DFT results

GGA-PBEsol run on La2CF (R-3m) finished: DOS near EF (about ±0.2 eV) = 0.362 states/eV per atom, average band velocity magnitude at EF = 5.622 10⁵ m/s, ħω_p (directional average) = 4.373 eV, ab-plane unscreened plasma frequency = 4.561 eV, Drude plasma energy ħω_p along the c axis = 3.969 eV, (ρλ)_avg over directions = 16.12 10⁻¹⁶ Ω m²
GGA-PBE run on AuNiPdSn (P3m1), -3% biaxial strain in the (11-20) plane finished: energy relative to the unstrained structure = 11.06 meV per atom, mean in-plane stress σ∥ (positive = tensile) = -3.224 GPa
GGA-PBEsol run on HfTi2N3 (P-3m1), +1.6% biaxial strain in the (11-20) plane finished: DOS near EF (about ±0.2 eV) = 0.365 states/eV per atom, energy relative to the unstrained structure = 8.972 meV per atom, mean in-plane stress σ∥ (positive = tensile) = 8.869 GPa
r²SCAN run on rhombohedral AgBiSe2 (R-3m) finished: formation energy from the elements = -0.32 eV atom⁻¹; vs lab value: AgBiSe2 (P-3m1): formation enthalpy = -94.1 kJ/mol (298 K, EMF)
MS2 run on Hf8C3N3 (Cm), Cm order with 50% unlike pairs (remark: doubtful: it includes the strain energy of another functional's geometry) finished: energy relative to the C2/m ordering with 33% unlike pairs = -8.180 meV per atom
GGA-PBEsol run on AlIn3Pt2 (Cmmm), -3% biaxial strain in the (001) plane finished: a = 8.592 Å, b lattice parameter = 12.16 Å, unit cell dimension c = 4.572 Å, ρ_calc = 10.59 g cm⁻³, ⟨dNN⟩ = 2.614 Å, shortest Pt–neighbor distance in the first coordination shell = 2.530 Å
WC run on bcc Au finished: DOS near EF (about ±0.2 eV) = 0.274 states/eV per atom, average band velocity magnitude at EF = 14.41 10⁵ m/s
PET-OMat-S (machine-learned potential) run on Mo6RuNi (Pm-3), -4.5% uniaxial strain along [001] finished: energy relative to the unstrained structure = 37.87 meV per atom, uniaxial stress σ (positive in tension) = -20.53 GPa
GGA-PBE run on CN4Ti4V (Immm), +0.8% biaxial strain in the (001) plane finished: DOS near EF (about ±0.2 eV) = 0.492 states/eV per atom
revPBE run on Ba2O6PbZr (P4/mmm) (remark: doubtful: it includes the strain energy of another functional's geometry) finished: formation energy from the elements = -2.38 eV atom⁻¹
GFN1-xTB (tight binding) run on Pt finished: second-order elastic constant C11 = 196.9 GPa, second-order elastic constant C12 = 189.0 GPa, second-order elastic constant C44 = -15.84 GPa; vs lab value: C11 = 348.7 GPa (single crystal, 300 K, inelastic X-ray scattering), C12 = 251 GPa (cubic, single crystal, 298 K), C44 = 76.5 GPa (single crystal, 300 K)
r²SCAN run on BiNa3Se3 (P213), at 2 GPa finished: calculated energy band gap = 2.12 eV
MACE-MPA-0 (machine-learned potential) run on NbO4Zr (P-4m2) finished: lowest zone-center optical phonon frequency (negative if imaginary) = 39.54 cm-1
r²SCAN run on As6B5Ga (Pmm2), -1% uniaxial strain along [001] finished: energy relative to the unstrained structure = 1.059 meV per atom, uniaxial stress σ (positive in tension) = -2.169 GPa
GGA-PBEsol run on AgNaO (P4/mmm) finished: compression modulus = 61 GPa
optB88-vdW run on 1T-PtSe2 (remark: doubtful: it relaxed to a cell whose proportions differ from the given one's by over 8%) finished: volume = 22.1 Å³/atom; vs lab value: volume = 20.18 Å³/atom (diffraction)
PET-OMAD-S (machine-learned potential) run on rock salt NW finished: formation energy from the elements = 0.11 eV atom⁻¹; vs lab value: NW (phase not stated): formation enthalpy = -24 kJ/mol, or -0.124 eV/atom
GGA-PBEsol run on Be (P42/mnm) finished: DOS near EF (about ±0.2 eV) = 0.090 states/eV per atom
LDA run on Mo2SSe3, 2D sheet, +0.8% biaxial strain in its plane (remark: doubtful) finished: CBM depth below vacuum = 4.45 eV
MACE-MPA-0+D3(BJ) (machine-learned potential) run on HfO4Zr (I-4m2), on the lattice of ZrTiO4 finished: lowest zone-center optical phonon frequency (negative if imaginary) = 73.14 cm-1
GGA-PBE run on AsClGaLi (I212121), -1% biaxial strain in the (010) plane finished: volume = 23.3 Å³/atom
WC run on K2Sn2O3 (I213), -0.8% biaxial strain in the (111) plane finished: mh* (harmonic average over directions) = 0.175 m_0, energy relative to the unstrained structure = 0.542 meV per atom, mean in-plane stress σ∥ (positive = tensile) = -0.528 GPa
r2SCAN+D3(BJ) run on beta-GaS (P63/mmc) finished: volume = 21.6 Å³/atom; vs lab value: volume = 21.57 Å³/atom (diffraction)
LDA run on Ga3InO8Zn2 (R-3m) finished: volume = 10.7 Å³/atom